First-principles data

When LiBeBi [No. 129] is calculated with GGA-PBE, the formation energy from the elements is -0.04 eV/atom. We ran GGA-PBE on V6Pd16Ge7 [I-42m] and found that its mean atomic volume is 15.6 Å³/atom. We ran PBE+D3(BJ) on calcium fluoride [No. 225] (+1% uniaxial strain along [001], other dimensions held) (remark: without LO-TO splitting) and found that its highest-frequency Γ mode without LO–TO splitting is 317 cm-1. Experimentally, unstrained CaF2 (fluorite, Fm-3m) has a highest zone-centre phonon of 323 cm⁻¹ (single crystal, 300 K, Raman spectroscopy). When α-Zr2N2S (+1.2% biaxial strain in the (11-20) plane) is calculated with GGA-PBEsol (remark: without LO-TO splitting), the highest-frequency Γ mode without LO–TO splitting is 587 cm-1. We ran MACE-MPA-0 (machine-learned potential) on MgHg2ZnO4 [No. 47] and found that its mean atomic volume is 13.0 Å³/atom. We ran rSCAN on Sn4SiGe5 [Imm2] (remark: doubtful: it includes the strain energy of another functional's geometry) and found that its formation energy from the elements is 0.08 eV/atom. We ran LAK on SrAgSCl [No. 129] and found that its hole eff. mass (directional harmonic avg.) is 1.149 m_e. When Co2PdNi [No. 65] is calculated with GGA-PBEsol, the a-axis lattice constant is 5.014 Å, the b lattice parameter is 7.282 Å, the c-axis lattice parameter is 2.543 Å, the calculated density is 10.12 g/cc and the average nearest-neighbor distance is 2.507 Å. When spinel manganese gallate is calculated with DFT-LDA, the magnetization M is 0.00 μB per atom. We ran AM05 on ZrGeSi2O8 [No. 156] and found that its hole eff. mass (directional harmonic avg.) is 1.931 m_e. When Ba2HfMnO6 [P4/mmm] is calculated with GGA-PBEsol (remark: not the ground state), the maximum local spin moment is 2.878 Bohr magnetons. When B2 CoGa [No. 221] is calculated with DFT-LDA (remark: without LO-TO splitting), the highest-frequency Γ mode without LO–TO splitting is 249 cm-1. When a two-dimensional crystal of ZrSSe (+0.5% biaxial strain in its plane) is calculated with GGA-PBEsol, the calculated E_g is 0.62 eV. We ran HSE06@PBE on HfSi2O6 [C222] and found that its calculated E_g is 6.64 eV. We ran GGA-PBEsol on rutile germania [No. 136] (+0.8% uniaxial strain along [100]) (remark: without LO-TO splitting) and found that its highest-frequency Γ mode without LO–TO splitting is 824 cm-1. As measured, unstrained GeO2 (rutile-type, P42/mnm) has a highest zone-centre phonon of 873 cm⁻¹ (300 K, micro-Raman spectroscopy). When Fe4Co3Ni [No. 123] (+0.5% uniaxial strain along [110]) is calculated with GGA-PBE, the mean transverse normal strain is -0.217 %.